{"formula": "hexagonal strontium monoselenide", "sg": "P63/mmc, no. 194", "experimental value": "SrSe (NaCl type, Fm-3m): smallest direct gap = 4.47 eV (single crystal, 2 K, direct gap at X point)", "xc": "RS-DDH", "computed minimum vertical band gap [eV]": 3.766}
{"formula": "trigonal W3MoSe2Te6", "sg": "P3m1, no. 156", "case": "-1.2% uniaxial strain along [1-100]", "xc": "r²SCAN", "computed minimum vertical band gap [eV]": 0.409}
{"formula": "tetragonal NbSbP2O10", "sg": "P4mm, no. 99", "case": "-1.6% biaxial strain in the (001) plane", "xc": "HSE", "computed minimum vertical band gap [eV]": 3.777}
{"formula": "B2Ga2Al3Sb7", "sg": "R3m", "xc": "PBEsol0", "computed minimum vertical band gap [eV]": 0.748}
{"formula": "rhombohedral KCuCl2", "sg": "R-3m, no. 166", "case": "+1% biaxial strain in the (0001) plane", "xc": "r²SCAN", "computed minimum vertical band gap [eV]": 3.555}
{"formula": "rhombohedral KBa2InBr6", "sg": "R3, no. 146", "xc": "r²SCAN", "computed minimum vertical band gap [eV]": 3.953}
{"formula": "beta-MoSi2", "sg": "P6222", "case": "+2.4% biaxial strain in the (10-10) plane", "xc": "HSE", "computed minimum vertical band gap [eV]": 1.122, "strain energy Es [meV atom⁻¹]": 24.67, "average in-plane stress (tensile positive) [GPa]": 11.96}
{"formula": "trigonal Sr2CaO3", "sg": "P-3m1, no. 164", "case": "+1% biaxial strain in the (0001) plane, other dimensions held", "xc": "M06", "computed minimum vertical band gap [eV]": 5.804}
{"formula": "Cs2Al2P2S", "sg": "C2/m", "xc": "HSE12s+SOC", "computed minimum vertical band gap [eV]": 2.794, "orientationally averaged effective hole mass (harmonic average) [m_e]": 0.625, "Voigt–Reuss–Hill shear modulus [GPa]": 20.23, "modulus of elasticity (Hill average) [GPa]": 49.54, "polycrystalline Poisson's ratio ν (Hill average)": 0.225, "polycrystalline longitudinal sound velocity [km s⁻¹]": 4.024}
{"formula": "monoclinic Cs2SrZn2S4", "sg": "C2/m, no. 12", "xc": "PBEsol0", "computed minimum vertical band gap [eV]": 3.976}
{"formula": "MgZrIrAl", "sg": "F-43m", "xc": "HSE", "computed minimum vertical band gap [eV]": 2.030, "orientationally averaged effective hole mass (harmonic average) [m_e]": 0.561, "Voigt–Reuss–Hill shear modulus [GPa]": 70.80, "modulus of elasticity (Hill average) [GPa]": 184.3, "elastic stiffness c11 [GPa]": 205.8, "elastic stiffness c12 [GPa]": 129.0}
{"formula": "rhombohedral Al4P3As", "sg": "R3m, no. 160", "case": "-0.5% biaxial strain in the (0001) plane", "xc": "RS-DDH", "computed minimum vertical band gap [eV]": 3.047}
{"formula": "CuHg2BS4", "sg": "I-4", "case": "-0.75% uniaxial strain along [100]", "xc": "HSE", "computed minimum vertical band gap [eV]": 1.328, "strain energy Es [meV atom⁻¹]": 0.209, "stress along the uniaxial loading direction (positive for tension) [GPa]": -0.471}
{"formula": "LuAlO3", "sg": "Imma", "xc": "HSE", "computed minimum vertical band gap [eV]": 6.285}
{"formula": "cubic perovskite strontium metasilicate", "case": "-2.4% uniaxial strain along [110]", "xc": "HSE", "computed minimum vertical band gap [eV]": 5.462}
{"formula": "orthorhombic ScSF", "sg": "Pnma, no. 62", "xc": "r2SCAN+D3(BJ)+SOC", "computed minimum vertical band gap [eV]": 2.492}
{"formula": "SrCaAg2P2", "sg": "P-3m1", "xc": "M05-2X", "computed minimum vertical band gap [eV]": 3.176}
{"formula": "tetragonal NaLi2AgI4", "sg": "I-42m, no. 121", "xc": "AK13", "computed minimum vertical band gap [eV]": 5.085}
{"formula": "monoclinic AlScIn2N4", "sg": "Cm, no. 8", "xc": "vdW-DF2", "computed minimum vertical band gap [eV]": 1.894}
{"formula": "monoclinic NaLiAu2F8", "sg": "C2/m, no. 12", "case": "+3.6% biaxial strain in the (001) plane", "xc": "HSE", "computed minimum vertical band gap [eV]": 4.598, "strain energy Es [meV atom⁻¹]": 6.707, "average in-plane stress (tensile positive) [GPa]": 1.860}
{"formula": "tetragonal ZnIn2SiN4", "sg": "I-42m, no. 121", "case": "on the lattice of ZnIn2GeN4", "xc": "GGA-PBEsol", "computed minimum vertical band gap [eV]": 0.886}
{"formula": "GeBi2Te4", "sg": "R-3m", "case": "-3.6% uniaxial strain along [1-100], other dimensions held", "experimental value": "unstrained GeBi2Te4 (trigonal, R-3m): band gap = 0.19 eV", "xc": "HSE", "computed minimum vertical band gap [eV]": 0.869}
{"formula": "tetragonal MgBeSn2As4", "sg": "I-4, no. 82", "xc": "SOGGA11", "computed minimum vertical band gap [eV]": 0.606}
{"formula": "GaAl3N4", "sg": "Amm2", "case": "+1% uniaxial strain along [100]", "experimental value": "Al0.75Ga0.25N (alloy, wurtzite, P63mc): band gap = 5.25 eV (film, 300 K, deep-UV photoluminescence)", "xc": "r2SCAN-L", "computed minimum vertical band gap [eV]": 3.591}
{"formula": "cubic aluminium antimonide", "sg": "F-43m, no. 216", "case": "+0.75% shear strain between [110] and [001]", "experimental value": "unstrained AlSb (F-43m): smallest direct gap = 2.3 eV (300 K)", "xc": "AM05", "computed minimum vertical band gap [eV]": 1.436}
{"formula": "cubic barium silicide", "case": "+1.2% biaxial strain in the (001) plane", "experimental value": "BaSi2 (Pnma): smallest direct gap = 1.39 eV (film, 500 nm, 295 K, direct absorption edge from photocurrent spectrum)", "xc": "r2SCAN+D4", "remark": "doubtful: the gap is so narrow that the bands may be crossed or inverted", "computed minimum vertical band gap [eV]": 0.176}
{"formula": "Sr2LaTaSe6", "sg": "R-3", "xc": "HSE", "computed minimum vertical band gap [eV]": 1.468}
{"formula": "monoclinic platinum diphosphide", "sg": "C2/c, no. 15", "xc": "HSEsol", "computed minimum vertical band gap [eV]": 0.791}
{"formula": "half-Heusler TaFeSb", "sg": "F-43m", "case": "+0.8% biaxial strain in the (111) plane", "xc": "GGA-PBEsol", "computed minimum vertical band gap [eV]": 1.525}
{"formula": "rhombohedral Na2PbCdCl6", "sg": "R3, no. 146", "case": "+1.5% uniaxial strain along [1-100]", "xc": "GW (G0W0@HSE06)", "computed minimum vertical band gap [eV]": 6.117}
{"formula": "PbCl4", "sg": "C2/c", "case": "at 4.5 GPa", "xc": "PBEsol+D3(BJ)", "computed minimum vertical band gap [eV]": 0.674}
{"formula": "tetragonal BaSr3Sn4O12", "sg": "P4/mmm, no. 123", "xc": "HSE", "computed minimum vertical band gap [eV]": 3.704}